Q: What does GGA-PBE give for tin antimonide (I4mm)?
A: The cell volume per atom is 31.1 A^3/atom.
Experiment gives SnSb (Fm-3m) a volume of 28.79 Å³/atom (diffraction).

Q: What does DFT-LDA give for ordered HfSi0.5Ge0.5S (P-4m2)?
A: The cell volume per atom is 16.2 A^3/atom.

Q: What does GGA-PBEsol give for KLiSe (P4/nmm) (biaxially strained by +0.75% in the (110) plane)?
A: The cell volume per atom is 24.1 A^3/atom.
In experiments on unstrained KLiSe (P4/nmm), the volume is 24.62 Å³/atom (diffraction).

Task: estimate the GGA-PBEsol result for antifluorite lithia (biaxially strained by +2.4% in the (111) plane).
Answer: cell volume per atom 8.3 A^3/atom
As measured, unstrained Li2O (Fm-3m) has a volume of 8.23 Å³/atom (diffraction).

Q: What does GGA-PBEsol give for ordered Al0.5Ga0.5N (P-4m2)?
A: The cell volume per atom is 10.9 A^3/atom.

Task: estimate the PET-OMat-S+D3(BJ) (machine-learned potential) result for zinc-blende cadmium(II) sulfide (ε_[111] = +2.4%, uniaxial).
Answer: cell volume per atom 25.4 A^3/atom
Measurements on unstrained CdS (F-43m) find a volume of 24.81 Å³/atom (diffraction).

Q: What does revPBE give for cubic indium(III) phosphide (F-43m) (ε_[001] = -0.75%, uniaxial)?
A: The cell volume per atom is 27.1 A^3/atom.
When unstrained InP (F-43m) is measured, the volume is 25.03 Å³/atom (diffraction).

Task: estimate the DFT-LDA result for GaBAs2 (P-4m2) (ε_[110] = -1.2%, uniaxial).
Answer: cell volume per atom 17.4 A^3/atom

Q: What does r²SCAN give for D022 NbAl3 (I4/mmm)?
A: The cell volume per atom is 15.8 A^3/atom.

Q: What does r²SCAN give for NiAs-type PtSn (P63/mmc) (biaxially strained by -3.6% in the (0001) plane)?
A: The cell volume per atom is 19.4 A^3/atom.
In experiments on unstrained PtSn (P63/mmc), the volume is 19.78 Å³/atom (diffraction).

Q: What does GGA-PBEsol give for cubic boron nitride (biaxially strained by +1% in the (111) plane)?
A: The cell volume per atom is 6.0 A^3/atom.
In the lab, unstrained BN (F-43m) shows a volume of 5.91 Å³/atom (diffraction).

Task: estimate the r²SCAN result for Be (P63/mmc) (-2.4% uniaxial strain along [0001]).
Answer: cell volume per atom 7.7 A^3/atom
When unstrained Be (P63/mmc) is measured, the volume is 8.11 Å³/atom (diffraction).

Q: What does r²SCAN give for α-ditantalum carbide (P-3m1)?
A: The cell volume per atom is 13.8 A^3/atom.
When it is measured, the volume is 13.77 Å³/atom (293 K, diffraction).

Task: estimate the DFT-LDA result for lanthanum diiodide (Fm-3m).
Answer: cell volume per atom 36.7 A^3/atom
In the lab, LaI2 (I4/mmm) shows a volume of 35.81 Å³/atom (diffraction).

Q: What does GGA-PBEsol give for MgS (P63mc)?
A: The cell volume per atom is 22.5 A^3/atom.
Experiment gives MgS (Fm-3m) a volume of 17.61 Å³/atom (diffraction).

Task: estimate the r²SCAN result for hexagonal tantalum diboride.
Answer: cell volume per atom 9.1 A^3/atom
In the lab, TaB2 (P6/mmm) shows a volume of 8.81 Å³/atom (diffraction).